First-principles data

| crystal | space group | system | functional | remark | result | expt. |
|---|---|---|---|---|---|---|
| ferroelectric lithium niobate | R3c | - | vdW-DF2 | doubtful: it includes the strain energy of another functional's geometry | E_f -2.89 eV per atom | formation enthalpy = -1365.2 kJ/mol (hexagonal, 298 K) |
| antifluorite lithium oxide | - | (111) facet, 10.5 Å thick film | HSE06@PBE | - | theoretical lowest direct band-gap energy E_dir 4.271 eV | - |
| BiSbSeTe2 | - | neutral Te vacancy defect (Vac_Te) (next to 2 Bi and 1 Sb) in a sheet, 20-atom supercell | DFT-PBEsol | doubtful | VBM depth below vacuum 4.73 eV | - |
| TiSSe | R3m | - | DFT (LDA) | - | average vF 2.114 10⁵ m/s | - |
| Mg2Zn | P-62m | - | WC | - | density of states N(E) averaged over approximately EF ± 0.2 eV 0.350 states/eV per atom | - |
| HfNbC2 | P4/mmm | Y-on-Hf substitution (Y_Hf), on 1 of 8 sublattice sites | PET-OMAD-S (machine-learned potential) | - | substitution energy 1.80 eV | - |
| iron(III) oxide | R-3c | - | DFT-PBE | - | net magnetization 0.40 μB/atom | Fe2O3 (γ, defect spinel, Fd-3m): saturation moment per atom = 0.5 μB |
| NiFe | R-3m | - | DFT-PBEsol | - | mean atomic volume 10.8 A^3/atom | NiFe (P4/mmm): volume = 11.49 Å³/atom (diffraction) |
| Ti3Pd5 | P4/mmm | (110) facet, 9.3 Å thick film | DFT-PBE | - | E_surf 1.49 J/m^2 | - |
| Ta2O5 | Pmmn | (010) surface, 19.7 Å film | optB86b-vdW | - | electron affinity χ 4.77 eV | Ta2O5 (phase not stated): electron affinity = 3.3 eV |
| BiSb3S3Te3 | Cm | - | DFT (LDA) | - | effective mass of electrons 0.21 m_0 | - |
| HfTaC2 | P4/mmm | N-on-C substitution (N_C) (next to 2 Hf and 4 Ta), 25% N doping | rev-vdW-DF2 | - | density of states N(E) averaged over approximately EF ± 0.4 eV 0.287 states/eV per atom | - |
| ordered In0.5Al1.5O3 | R3 | N-on-O substitution (N_O) (3-fold site), 4.17% N doping | revPBE | - | total magnetic moment per cell 1 μ_B; maximum local spin moment 0.507 μ_B | - |
| L10 MnGa | - | (110) facet, 5.8 Å thick film | DFT-PBE | - | nearest-neighbor distance averaged over all atoms 2.657 Å; slab thickness d between the centres of the outermost atoms 4.198 Å; minimum interatomic distance 2.654 Å | - |
| LiLaTiO4 | P4/nmm | (100) facet, 3.8 Å thick film | DFT (r2SCAN) | - | E_surf 0.83 J/m^2 | - |
| D03 triiron silicide | - | (110) facet, 5.9 Å thick film | WC | - | work function 4.67 eV | - |
| 14H-cadmium iodide | - | isolated sheet, thickness of 3 layers | PBEsol+D3(BJ) | - | electron affinity χ 3.77 eV | - |
| WGeSi | I4mm | (110) facet, 11.5 Å thick film | rev-vdW-DF2 | - | density of states N(E) averaged over approximately EF ± 0.2 eV 0.621 states/eV per atom | - |
| BaGe5 | Imma | (110) facet, 8.4 Å thick film | WC | - | work function 3.89 eV | - |
| In3Al3As5P | Cm | - | DFT (r2SCAN) | - | mh* (harmonic average over directions) 0.236 m_0; excess enthalpy over a mechanical mixture of Cm InAlAs2 and Cm InAlP2 2.965 meV atom⁻¹ | - |
| ordered Ge0.5Sn0.5O2 | Cmmm | - | DFT (LDA) | - | E_f -1.88 eV per atom | - |
| InAlNSb | P3m1 | (11-20) facet, 9.7 Å thick film | DFT-PBEsol | - | density of states N(E) averaged over approximately EF ± 0.2 eV 0.121 states/eV per atom | - |
| ordered W0.5Mo0.5 | Amm2 | - | revPBE | - | density of states N(E) averaged over approximately EF ± 0.4 eV 0.559 states/eV per atom | - |
| bismuth selenoiodide | Pnma | (010) facet, 8.4 Å thick film | HSEsol | - | theoretical lowest direct band-gap energy E_dir 2.638 eV | BiSeI (Pnma): smallest direct gap = 1.39 eV (film, room-temperature photoluminescence peak) |